Simulation summary

| formula | space group | case | theory | calculated smallest direct gap [eV] | measured |
|---|---|---|---|---|---|
| AlGaO₃ | R3c | -1.5% biaxial strain in the (0001) plane | PBE | 4.252 | AlGaO3 (alloy, R-3c): band gap 6.45 eV (film, XPS energy-loss onset) |
| BaHf₂O₆Pb | P4/mmm | -4.5% biaxial strain in the (001) plane | HSE06@PBE | 4.569 | - |
| AlB7N8 | Amm2 | - | LDA | 2.732 | - |
| Hf₂O₈SnZr | I4̄2m | - | HSE06@PBE | 5.670 | - |
| InN₂Sc | P3m1 | +1.5% biaxial strain in the (0001) plane | B3LYP | 2.895 | - |
| Al₃GaIn₂N₆ | Cm | +1.6% uniaxial strain along [010], other dimensions held | PBE+D3 | 1.525 | - |
| MoO₃ (molybdic oxide) | - | nanosheet | PBE | 2.777 | - |
| 8H-silicon carbide | P6₃mc | +2% biaxial strain in the (0001) plane | GFN1-xTB (tight binding) | 2.836 | unstrained SiC (cubic, F-43m): smallest direct gap 6.0 eV (300 K) |
| TiSiO₄ (titanium orthosilicate) | I4₁md | +1.5% biaxial strain in the (100) plane, other dimensions held | PBE | 1.520 | - |
| PtS₄Zr | P2/m | - | PBE+D3(BJ) | 0.805 | - |
| KLaZr2O6 | Amm2 | - | PBEsol | 3.521 | - |
| h-boron nitride | - | +1.5% uniaxial strain along [1-100] | WC | 3.487 | BN (hexagonal (h-BN), P63/mmc): smallest direct gap 6.4 eV (film, 300 K, photocurrent spectroscopy) |